First-principles data

CdPbI4 (R-3m, rhombohedral) | vdW-DF | calculated largest gap near E$_F$ 2.046 eV | calculated HOMO-LUMO gap 2.046 eV
InAlO$_3$ (R32, #155) | rSCAN (remark: doubtful: it includes the strain energy of another functional's geometry) | formation energy -2.47 eV atom⁻¹
GeBiSbS$_4$ (R3m, #160), neutral Ge vacancy (VGe), vs. pure elements, 28 atoms/cell | rev-vdW-DF2 | ΔE$_f$ 1.06 eV
AgCuS (Pnma), (010) surface, 7.9 Å film | GGA-PBEsol | specific surface energy 0.35 J m⁻²
Ni2In3 (P-3m1), (0001) surface, 15.8 Å film | DFT-LDA | density of states within about 0.2 eV of the Fermi energy 0.372 states/eV per atom
(100)-oriented Al$_2$NP surface (P-4m2, #115), 8.9 Å slab | r2SCAN meta-GGA | conduction band minimum below the vacuum level 3.95 eV
CoNiBr$_4$ (C2/m, #12) | DFT-LDA | total magnetic moment per atom 0.73 μB/atom
Nb$_2$Mo$_3$ (C2/m, #12) | PET-OMat-S (machine-learned potential) | formation energy -0.07 eV atom⁻¹
scandium orthoaluminate (R32, #155), Zn substituting for Al (ZnAl), substitution level 1/8 | r2SCAN meta-GGA | net magnetic moment of the simulation cell (spin only) 0.999 μB | largest local magnetic moment (spin contribution) 0.119 μB
(010)-oriented InSn surface (Cmme, #67), 9.3 Å slab | r2SCAN meta-GGA | density of states within about 0.2 eV of the Fermi energy 0.466 states/eV per atom
Si3Ge2C3 (Fmm2), (110) surface, 9.5 Å film | HSE06@PBE | IP 4.99 eV
(311)-oriented bcc vanadium metal surface, 5.0 Å slab | MEAM (force field) | specific surface energy 2.58 J m⁻²; vs measured: V (bcc, Im-3m): mean surface energy 2.5 J/m²
Mn$_2$Fe$_3$ (C2/m, #12) | DFT-LDA | mean atomic volume 9.8 A^3/atom
Ti2PdZn (P4mm), (110) surface, 4.5 Å film | GGA-PBE | density of states within about 0.2 eV of the Fermi energy 1.009 states/eV per atom
Zn$_2$InGa$_3$Te$_8$ (C2, #5) | PET-MAD-S 1.6 (machine-learned potential) | bulk modulus 31 GPa
GaAlO$_3$ (R32, #155) | GW (G0W0@PBEsol) | calculated band gap E$_g$ 6.35 eV; vs measured: GaAlO3 (alloy, R-3c): band gap 6.45 eV (film, XPS energy-loss onset)
YHfNi$_4$ (F-43m, #216) | GGA-PBE | density of states within about 0.4 eV of the Fermi energy 0.743 states/eV per atom | HfNi$_2$–YNi$_2$ mixing energy (Fd-3m endmembers as reference) 48.29 meV atom⁻¹
(110)-oriented disodium acetylide surface (I4$_1$/acd, #142), 7.2 Å slab | GGA-PBE | IP 4.91 eV
(010)-oriented M'-type yttrium orthotantalate surface, 16.6 Å slab | GGA-PBEsol | IP 7.40 eV
(11-20)-oriented Hg$_2$Zn$_2$Se$_2$TeS surface (R3m, #160), 6.4 Å slab | GGA-PBE | IP 5.51 eV
AlIn2GaAs4 (P-42m) | MS2 | mean atomic volume 25.4 A^3/atom
In4GaP2As3 (R3m) | GGA-PBEsol | bulk modulus 61 GPa
CdHgS$_2$ (Cm, #8) | HSE06@PBE | calculated band gap E$_g$ 1.26 eV
RhNiAs (P4/nmm), (100) surface, 7.1 Å film | MACE-MPA-0 (machine-learned potential) | specific surface energy 1.33 J m⁻²